With DFT (LDA), we obtain for a 2D slab of Pt3TeS2Se3 (biaxial strain ε∥ = +2%) a strain energy of 8.404 meV/atom and an average in-plane stress (tensile positive) of 1.874 N/m. Calculations on LuScO3 (lutetium scandium oxide) [P2/m] with DFT-PBEsol yield an enthalpy of formation of -3.73 eV atom⁻¹. With DFT-PBE, we obtain for SrCaZr2O6 [P4/mmm] an atomic volume of 14.4 A^3/atom. Calculations on CaMg2Sb2 [P-3m1] (+1% uniaxial deformation along [11-20], cell otherwise fixed) with DFT-PBE yield a static k value of 17.9. With HSE06@PBE, we obtain for PbLa2ZrO6 [P2_1/c] a calculated smallest valence-to-conduction band gap at the same k-point of 1.947 eV. Calculations on CrNi3Tl2Se4 [P-4m2] with DFT (LDA) (remark: doubtful: it includes the strain energy of another functional's geometry) yield an enthalpy of formation of -0.14 eV atom⁻¹. With DFT-PBEsol, we obtain for LiAu (lithium auride) [R-3m] a mean density of states in a window of roughly ±0.2 eV centred on EF of 0.298 states/eV per atom, a mean carrier speed at the Fermi energy of 9.887 10⁵ m/s and a ΔE relative to the CsCl-type structure of 121.1 meV/atom. With HSE06@PBE, we obtain for GeSiO4 [P321] (-2.4% biaxial strain in the (0001) plane) a calculated smallest valence-to-conduction band gap at the same k-point of 6.030 eV. With DFT-PBEsol, we obtain for a 2D slab of GeAsSe (biaxial strain ε∥ = +1%) a mean nearest-neighbour (NN) spacing of 2.405 Å, a thickness between the outermost atoms of 3.390 Å, a minimum distance from Se to its nearest neighbors of 2.371 Å and a longest center-to-vertex distance in the Se coordination polyhedron of 2.390 Å. Calculations on MgSiNSb [P3m1] (uniaxial strain ε = -2% along [0001]) with revPBE yield a minimum optical phonon frequency ω_min at the Γ point (imaginary modes negative) of 123.2 1/cm. With DFT-PBE, we obtain for InGaSbAs [R3m] an atomic volume of 30.1 A^3/atom. Calculations on NiAl7 [P-6m2] (+0.75% biaxial strain parallel to (0001)) with BLYP yield an atomic volume of 16.9 A^3/atom. Calculations on CuZn4O5 [I-4m2] with DFT-PBEsol yield a calculated band-gap energy of 0.00 eV. With DFT-PBEsol, we obtain for Fe4Co3Ni [Pmm2] ((010)-plane biaxial strain: +2%, cell clamped out of plane) a calculated band-gap energy of 0.00 eV. With DFT-PBEsol, we obtain for GeC5 [P3m1] a calculated band-gap energy of 0.80 eV. Calculations on BiGaO3 [I4/mcm] (on the lattice of BiAlO3) with DFT-r2SCAN (remark: doubtful) yield a hole conductivity effective mass (directional harmonic mean) of 1.585 m₀. Calculations on Pb6Sn2Se3Te5 [Amm2] (-0.5% biaxial strain parallel to (001)) with DFT-PBEsol yield an atomic volume of 30.7 A^3/atom. Calculations on BAs (boron monoarsenide) [P6_3/mmc] (-1% biaxial strain parallel to (0001)) with rev-vdW-DF2 yield a minimum optical phonon frequency ω_min at the Γ point (imaginary modes negative) of 25.32 1/cm. Calculations on K2SrCdSb2 [Pmc2_1] with DFT-PBEsol yield an enthalpy of formation of -0.63 eV atom⁻¹. With DFT (LDA), we obtain for ordered W0.5Mo0.5S2 [Pm] (+2.25% biaxial strain parallel to (001)) a calculated smallest valence-to-conduction band gap at the same k-point of 1.359 eV. As measured, unstrained W0.5Mo0.5S2 (alloy, 2H, P63/mmc) has a smallest direct gap of 1.94 eV (80 K, reflectance spectroscopy). Calculations on PtAl2 (platinum dialuminide) [P-3m1] with revPBE yield a calculated band-gap energy of 0.00 eV. In experiments on PtAl2 (Fm-3m), the band gap is 0 eV (a metal, no gap). With DFT-PBEsol, we obtain for CsCl-type MgAu (P = 10 GPa) a lattice parameter a of 3.163 Å, a calculated density of 11.61 g/cc, a mean nearest-neighbour (NN) spacing of 2.739 Å, a minimum distance from Au to its nearest neighbors of 2.739 Å, a longest center-to-vertex distance in the Au coordination polyhedron of 2.739 Å and a volume change of -8.344 %. In the lab, MgAu (CsCl type (B2), Pm-3m) at ambient pressure shows a = 3.266 Å. Calculations on MnCo [P-6m2] with optB88-vdW yield a mean density of states in a window of roughly ±0.2 eV centred on EF of 1.284 states/eV per atom and a mean carrier speed at the Fermi energy of 3.238 10⁵ m/s. With PET-OMAD-S (machine-learned potential), we obtain for Cu6GaPb [Pmm2] an atomic volume of 13.4 A^3/atom. Calculations on ceria (CeO2) [Fm-3m] (+0.5% biaxial strain in the (001) plane) with DFT-PBEsol yield a calculated density of 7.219 g/cc, a mean nearest-neighbour (NN) spacing of 2.343 Å, a minimum distance from O to its nearest neighbors of 2.343 Å, a longest center-to-vertex distance in the O coordination polyhedron of 2.343 Å and an out-of-plane strain normal to (001) of -0.304 %. When unstrained CeO2 (Fm-3m) is measured, the density is 7.3 g/cm³ (given as specific gravity). With DFT-PBE, we obtain for HfZr2N3 [I4/mmm] ((100)-plane biaxial strain: +2%, cell clamped out of plane) a mean density of states in a window of roughly ±0.2 eV centred on EF of 0.314 states/eV per atom. With PBE+D3, we obtain for SiGe2N4 [P2_1/m] (under +4.5% shear between [001] and [010]) an electron effective mass of 0.35 m₀. With DFT-r2SCAN, we obtain for rutile iridium(IV) oxide (uniaxial strain ε = -2% along [001]) a mean density of states in a window of roughly ±0.2 eV centred on EF of 0.475 states/eV per atom, a strain energy of 6.817 meV/atom and a stress along the uniaxial loading direction (positive for tension) of -10.12 GPa. Calculations on WO3 [P4/nmm] (+4.5% shear strain between [001] and [110]) with PET-OMat-S (machine-learned potential) yield a strain energy of 6.718 meV/atom and a shear stress component of 3.124 GPa. With DFT-PBE, we obtain for In3AlGa2P3As3 [P31m] (+0.5% biaxial strain parallel to (0001)) an atomic volume of 25.2 A^3/atom. With HSE06@PBE, we obtain for a sheet of SnGeSeTe (+3% uniaxial strain along a shortest lattice vector) (remark: doubtful) an electron affinity (EA) of 3.86 eV. Calculations on a 2D slab of PbO (plumbous oxide) (uniaxially strained by +2% along a shortest lattice vector, transverse dimensions unchanged) with SevenNet-0+D3(BJ) (machine-learned potential) (remark: without LO-TO splitting) yield a highest optical phonon frequency at Γ of 460 1/cm.